PBEsol run on zirconium monosulfide (space group P4/nmm) finished: volume = 17.3 Å³ per atom [observed: volume = 19.88 Å³/atom (diffraction)]
HISS run on Y₂PtZn (space group P4/mmm) (remark: without LO-TO splitting) finished: highest Γ-point phonon frequency = 197 cm^-1